Simulation summary

crystal	space group	case	method	volume [Å³ per atom]	expt.
Sc2Rh5B2	Pbam	-	DFT (r2SCAN)	13.9	-
Li$_4$Rh$_2$PbAs	I-42d	non-spin-polarized	DFT (r2SCAN)	14.5	-
LaMnSiH	P4/nmm	-	DFT (r2SCAN)	17.3	-
BaGaSi	P-6m2	-	DFT (r2SCAN)	26.7	-
Rb$_3$Ag$_2$O$_4$	Cmcm	-	DFT (r2SCAN)	20.6	-
TlIn$_5$Se$_8$	C2/m	-	r²SCAN+rVV10	26.9	-
Sr$_2$CaCd	P-4m2	-	DFT (r2SCAN)	41.4	-
LiSbO$_3$ (lithium metaantimonate)	Fddd	-	hybrid DFT (HSE06)	11.8	LiSbO3 (Pnna): volume 10.78 Å³/atom (diffraction)
AcAuSn	F-43m	-	r²SCAN+rVV10	30.2	-
BaAg$_2$P$_4$	I4/mmm	-	DFT (r2SCAN)	22.3	-
Tl$_2$SeCl$_6$	Fm-3m	-	r²SCAN+rVV10	26.0	-
Gd2OsO7	P-1	-	DFT (r2SCAN)	15.0	-